Simulation summary

Crystal	Symmetry	System	Functional	Remark	Result	experimental value
beta-GaS	P63/mmc	-	LDA (VWN)	-	computed lowest direct bandgap 1.417 eV	smallest direct gap = 2.79 eV (powder, diffuse reflectance)
sederholmite (nickel monoselenide)	-	at 2.5 GPa	r2SCAN	-	a 3.631 angstrom; lattice constant c 5.221 angstrom; crystal density 7.667 g cm⁻³; nearest-neighbor distance averaged over all atoms 2.470 angstrom; shortest Ni–neighbor distance in the first coordination shell 2.470 angstrom; longest Ni bond length in the first coordination shell 2.611 angstrom	NiSe (hexagonal, P63/mmc) at ambient pressure: density = 7.2 g/cm³ (298 K); NiSe (sederholmite (β), P63/mmc) at ambient pressure: a = 3.65, c = 5.34 Å (Ni rich)
Sn2GeSi7	Imm2	-	PET-OMat-S (machine-learned potential)	-	formation enthalpy 0.1 eV/atom	-
ordered HgSe0.5Te0.5	P3m1, No. 156	+3% uniaxial strain along [11-20]	PBEsol	-	mean ε_trans -1.127 %	-
As2 S1 Te2	Cm, No. 8	-	r2SCAN+D3(BJ)	-	volume 27 Å³ per atom	-
Sb2 Se1 Te2	-	2D sheet, +3% uniaxial strain along a shortest lattice vector	r2SCAN	-	ionization energy 5.2 eV	-
FeB-type manganese monoboride	Pnma, No. 62	at 3 GPa	PBEsol	-	volume 8 Å³ per atom	MnB (Pnma) at ambient pressure: volume = 8.59 Å³/atom (300 K, diffraction)
Mo1 Nb2 S4 Se2	-	2D sheet	PW91	doubtful	electron affinity 5.9 eV	-
ilmenite-type sodium metaniobate	R-3, No. 148	-1% uniaxial strain along [11-20]	PBE	-	computed lowest direct bandgap 4.064 eV	unstrained NaNbO3 (Pbcm): smallest direct gap = 4.45 eV (295 K, spectroscopic ellipsometry)
MgZrTa2O8	Cm	+2% biaxial strain in the (001) plane	PET-OMAD-S+D3(BJ) (machine-learned potential)	-	volume 13 Å³ per atom	-
vanadium(IV) oxide	Fm-3m, No. 225	-	PBEsol	without LO-TO splitting	top zone-centre optical mode 565 cm⁻¹	VO2 (low-temperature phase, P21/c): highest zone-centre phonon = 710 cm⁻¹ (infrared-active, E perpendicular to a_m, infrared spectroscopy)
C5 Nb1 Ta3 Ti1	Imm2, No. 44	+1.5% uniaxial strain along [001]	PET-OMAD-S (machine-learned potential)	-	volume 11 Å³ per atom	-
K2NiF4-type dirubidium manganese tetrafluoride	-	+1.5% biaxial strain in the (001) plane	PBEsol	-	net spin moment 0.0 μB/atom	-
Li2 Pb1 Sn1	P4/mmm, No. 123	-	PET-OMAD-S (machine-learned potential)	-	volume 21 Å³ per atom	-
PtP2	Pa-3	on the lattice of PtAs2	MACE-MPA-0 (machine-learned potential)	-	bulk modulus B0 70 GPa	-
In1 Pb5 Y2	I4/mmm, No. 139	-	PBE	-	crystal density 9.611 g cm⁻³; nearest-neighbor distance averaged over all atoms 3.420 angstrom; a 6.941 angstrom; lattice constant c 9.529 angstrom; average distance from the Pb site to its 12 nearest neighbors 3.437 angstrom	-
ordered Hf0.5Zr0.5Se2	Cmmm, No. 65	-	PBEsol	-	crystal density 6.332 g cm⁻³; nearest-neighbor distance averaged over all atoms 2.616 angstrom; a 9.012 angstrom; unit-cell edge length b 9.023 angstrom; lattice constant c 3.777 angstrom; closest interatomic contact involving zirconium 2.623 angstrom	-
tetragonal zirconium(IV) oxide	-	+1% uniaxial strain along [110]	PBEsol	-	static εr 56	unstrained ZrO2 (tetragonal, P42/nmc): static permittivity = 26 (ceramic, 298 K, at 100 kHz)
Sr2HfTiO6	Amm2	+2.4% shear strain between [001] and [100]	LDA	doubtful	hole eff. mass (directional harmonic avg.) 1.335 mₑ	-
Pt1 S4 Ta1	P2/m, No. 10	at 6 GPa	rVV10	-	mean density of states in a window of roughly ±0.2 eV centred on EF 0.590 states/eV per atom	-
Co1 Pd1	Pmmn, No. 59	+1.5% biaxial strain in the (010) plane, other dimensions held	PBEsol	-	mean density of states in a window of roughly ±0.2 eV centred on EF 1.146 states/eV per atom; spin polarisation near the Fermi level -76.68 %; largest local magnetic moment (spin contribution) 1.870 μB; average in-plane stress (tensile positive) 5.819 GPa	unstrained Co1 Pd1 (phase not stated): ordered moment = 2 μB (for Co, neutron diffraction)
Cs4MgNi3F12	R-3m	-	PBE+U	-	largest local magnetic moment (spin contribution) 1.840 μB	-
Sb1 Se4 V1	-	2D sheet	PBE	doubtful	spin polarisation near the Fermi level 38.17 %	-
Li2CaVF8	I-4	-	PBE+U	-	formation enthalpy -3.3 eV/atom	-